| Crystal | Space group | System | Functional | Remark | Result | experiment |
|---|---|---|---|---|---|---|
| trigonal MgCdZnO<sub>3</sub> | P3m1 | - | DFT-PBEsol | - | volume 13 Å³ per atom | - |
| cubic LaCoO<sub>3</sub> | Pm-3m | P = 3 GPa | rSCAN | - | net moment 0.0 μB per atom | LaCoO3 (perovskite, pseudocubic): saturation moment per atom 0.7 μB (10 K, per Co, at 25 kOe in plane; epitaxial film, tensile-strained on SrTiO3/Si(100), SQUID magnetometry) |
| BiSbGa<sub>2</sub>Te<sub>6</sub> | - | ultrathin sheet, biaxially strained in plane by +3% | DFT (LDA) | - | mean electron mass 0.21 electron masses | - |
| rutile TiO<sub>2</sub> | P4<sub>2</sub>/mnm | - | TPSS | - | volume 11 Å³ per atom | volume 10.39 Å³/atom (diffraction) |
| tetragonal MnRuCo<sub>2</sub>Pt<sub>2</sub>Ni<sub>2</sub> | P4/mmm | under biaxial strain of -3.6% in the (001) plane | DFT-r2SCAN | - | net moment 1.3 μB per atom | - |
| cubic perovskite BaSnO<sub>3</sub> | - | uniaxial strain ε = +1% along [001] | RPBE | - | volume 15 Å³ per atom | unstrained BaSnO3 (Pm-3m): volume 13.87 Å³/atom (diffraction) |
| HfZrCo6B | P4mm | - | DFT-PBE | - | density of states within about 0.2 eV of the Fermi level 0.683 states/eV per atom; spin polarisation near the Fermi level -63.81 %; largest spin moment on one atom 0.711 μB | - |
| orthorhombic Pb<sub>3</sub>Zr<sub>2</sub>TiO<sub>9</sub> | Amm2 | under biaxial strain of -1.5% in the (100) plane | DFT-PBE | - | hole mass (harmonic mean over directions) 0.601 m_e; energy relative to the unstrained cell 3.586 meV/atom; mean in-plane stress, positive in tension -2.864 GPa | - |
| hexagonal La<sub>2</sub>Pd<sub>4</sub>Ga<sub>3</sub>Al<sub>3</sub> | P6/mmm | under biaxial strain of +2% in the (10-10) plane | PBE+SOC | - | density of states within about 0.4 eV of the Fermi level 0.433 states/eV per atom | - |
| LiAlTe2 | R-3m | - | DFT (LDA) | - | shear modulus (Hill average) 31.08 GPa; Young's modulus (Hill average) 75.20 GPa; elastic constant C11 105.3 GPa; elastic constant C12 27.03 GPa; elastic constant C13 18.86 GPa; elastic constant C33 62.76 GPa | - |
| orthorhombic Ge<sub>3</sub>Si<sub>7</sub> | Imm2 | under biaxial strain of +1.6% in the (001) plane | GFN1-xTB (tight binding) | - | calculated band gap 0.2 eV | Si0.70Ge0.30 (alloy, amorphous): optical gap 1.5 eV (film, hydrogenated (a-Si1-xGex:H)) |
| trigonal InGaAlP<sub>3</sub> | P3m1 | - | DFT-PBE | - | mean electron mass 0.11 electron masses | - |
| rhombohedral In<sub>3</sub>Ga<sub>2</sub>Al<sub>2</sub>As<sub>7</sub> | R3m | - | DFT-r2SCAN | - | calculated band gap 0.5 eV | - |
| tetragonal TiTaRu<sub>2</sub> | P4/mmm | +1% biaxial (001) strain at constant perpendicular cell length | DFT-PBEsol | doubtful: the average over energy may be far from the value at the Fermi level itself, and can even change the other way | density of states within about 0.2 eV of the Fermi level 0.817 states/eV per atom | - |
| 2H-SnS<sub>2</sub> | - | under biaxial strain of -3.6% in the (0001) plane | PBE+D3(BJ) | without LO-TO splitting | top optical phonon 361 cm⁻¹ | unstrained SnS2 (P-3m1): highest zone-centre phonon 339 cm⁻¹ (single crystal, room-temperature far-infrared reflectivity) |
| body-centered cubic La | - | P = 4 GPa | DFT-PBE | - | density of states within about 0.2 eV of the Fermi level 2.552 states/eV per atom; mean Fermi velocity 3.451 10⁵ m/s | - |
| orthorhombic BiSeBr | Pnma | uniaxial strain ε = +0.8% along [100] | PBE+D3(BJ) | - | lattice constant a 8.285 Å; lattice constant b 4.109 Å; lattice constant c 10.30 Å; density 6.966 g/cm³; mean distance to the nearest neighbour 2.860 Å; shortest distance from Br to its first shell of neighbours 3.068 Å | BiSeBr (Pnma): a = 8.214, b = 4.108, c = 10.477 Å (powder XRD, on the paper's own axes); unstrained BiSeBr (Pnma): density 6.94 g/cm³ (298 K, X-ray) |
| orthorhombic BaSrSnTiO<sub>6</sub> | Pmm2 | - | DFT-PBEsol | - | energy of formation -2.8 eV per atom | - |
| cubic Li<sub>4</sub>MnF<sub>7</sub> | F-43m | - | DFT-r2SCAN | doubtful | density of states within about 0.4 eV of the Fermi level 0.223 states/eV per atom; spin polarisation near the Fermi level 100 % | - |
| orthorhombic CSn<sub>2</sub> | Imma | - | DFT (LDA) | doubtful | density of states within about 0.2 eV of the Fermi level 0.387 states/eV per atom | - |
| tetragonal Sc<sub>4</sub>InN<sub>5</sub> | I4/mmm | - | DFT-PBE | - | lattice constant a 3.218 Å; lattice constant c 22.90 Å; density 5.106 g/cm³; mean distance to the nearest neighbour 2.243 Å | - |
| trigonal CsAg<sub>3</sub>O<sub>2</sub> | P-3m1 | under biaxial strain of -1.6% in the (0001) plane | DFT-PBEsol | - | calculated band gap 1.3 eV | - |
| orthorhombic Au<sub>2</sub>PbP<sub>2</sub> | Cmcm | - | MACE-MPA-0 (machine-learned potential) | - | lowest optical phonon at the zone centre (negative if imaginary) 12.41 cm⁻¹ | - |
| tetragonal HfZrGe<sub>2</sub>O<sub>8</sub> | I-4 | under biaxial strain of -3% in the (001) plane | DFT-r2SCAN | - | calculated smallest direct gap 5.262 eV | - |